When KTlBr2 (P-3m1) is calculated with HSE03, the theoretical band gap Eg is 3.94 eV.

When BiScO3 (R3m) is calculated with LAK, the theoretical band gap Eg is 3.41 eV.

We ran PBE0@PBE on Cs2HfI6 (Fm-3m) (+2% biaxial strain in the (110) plane) and found that its theoretical band gap Eg is 3.96 eV.

When La3Ti2N3O4 (I-4m2) is calculated with PBEsol0, the theoretical band gap Eg is 2.88 eV.

When Bi4Sb2STe8 (C2/m) is calculated with r2SCAN+rVV10, the theoretical band gap Eg is 0.42 eV.

When a 2D slab of GeBi2Te4 is calculated with rev-vdW-DF2, the theoretical band gap Eg is 0.32 eV.

When TaNbVN3 (P3m1) (ε_[0001] = -1.5%, uniaxial) is calculated with PBE, the theoretical band gap Eg is 0.00 eV.

When BiSbSeTe2 (Cm) is calculated with HSE06@PBE, the theoretical band gap Eg is 0.54 eV.

We ran GW (G0W0 from PBE) on AlNbO4 (aluminum niobate) (P-4m2) and found that its theoretical band gap Eg is 3.55 eV.

We ran r2SCAN+rVV10 on ordered Sc0.5Al0.5N (Pna2_1) and found that its theoretical band gap Eg is 3.42 eV.

We ran PBEsol0 on InGaAlP3 (P3m1) and found that its theoretical band gap Eg is 2.49 eV.

When Al4Te2SeS (P3m1) (-0.8% isotropic strain within the (0001) plane) is calculated with PBE0@PBE, the theoretical band gap Eg is 2.16 eV.

When hexagonal lithium antimonide (P6_3/mmc) is calculated with SCAN, the theoretical band gap Eg is 0.83 eV. Experimentally, Li3Sb (P63/mmc) has a band gap of 1.0 eV (hexagonal, n-type).

We ran r2SCAN on Ga3N2P (P6_3mc) and found that its theoretical band gap Eg is 0.00 eV.

When K2HF (P4/mmm) (+1% isotropic strain within the (110) plane) is calculated with GW (G0W0 from PBE), the theoretical band gap Eg is 6.88 eV.

When ordered Ta1.5Nb1.5Br8 (Cm) is calculated with LDA (remark: doubtful: the gap is so narrow that the bands may be crossed or inverted), the theoretical band gap Eg is 0.05 eV.

When LiAsF6 (lithium hexafluoroarsenate) (R-3) (+1.6% (0001) biaxial strain, out-of-plane dimension fixed) is calculated with PBEsol, the theoretical band gap Eg is 4.96 eV.

We ran HSEsol on ordered Mg0.25Zn0.75S (Cm) and found that its theoretical band gap Eg is 3.51 eV. Measurements on Mg0.25Zn0.75S (alloy, P63mc) find a band gap of 3.95 eV (film, 300 K, optical transmission).

We ran GW (G0W0 from PBE) on perovskite KZnF3 (Pm-3m) (-1.5% uniaxial strain along [001]) and found that its theoretical band gap Eg is 7.28 eV.

When Ba5Si3 (I4/mcm) is calculated with PBEsol, the theoretical band gap Eg is 0.00 eV.

We ran GW (G0W0 from PBE) on Sb2Se2Te (R-3m) and found that its theoretical band gap Eg is 0.31 eV.

When a 2D slab of InSbSeTe2 (in the BiSbSeTe2 lattice) is calculated with HSE06, the theoretical band gap Eg is 1.05 eV.

When Cd7Se2Te5 (R3m) is calculated with r2SCAN, the theoretical band gap Eg is 0.72 eV. As measured, Cd7Se2Te5 (alloy, F-43m) has a band gap of 1.39 eV (film, 295 K, band-edge).

When Cs2SrPbCl6 (P4/mmm) (in the Cs2BaPbCl6 lattice) is calculated with PBE, the theoretical band gap Eg is 2.96 eV.